Calculated properties

[r2SCAN] RbAgCdTe2 (space group I-4m2): mean atomic volume = 32.7 Å^3/atom
[r2SCAN] Co2Mn2P2Zr (space group Pnnm) (remark: the magnetic order is undecided): net spin moment = 1.14 μ_B/atom
[r2SCAN+rVV10] Ag3PS4 (silver tetrathiophosphate) (space group C2): ρ = 4.82 g/cm³, E_coh = 3.41 eV per atom
[r2SCAN] As2EuTh2 (space group Pnma): mean atomic volume = 28.2 Å^3/atom
[r2SCAN] Ag3O4Ru (space group P-1): theoretical direct band gap = 0.48 eV
[r2SCAN+U] Co2MgO6Sr (space group C2/c): net spin moment = 0.00 μ_B/atom
[r2SCAN+rVV10] PbBeF4 (lead tetrafluoroberyllate) (space group P4/n): mean atomic volume = 12.1 Å^3/atom; vs experiment: PbBeF4 (Pnma): volume 12.91 Å³/atom (diffraction)
[r2SCAN] Cr2KMn2O8 (space group Cm): mean atomic volume = 10.6 Å^3/atom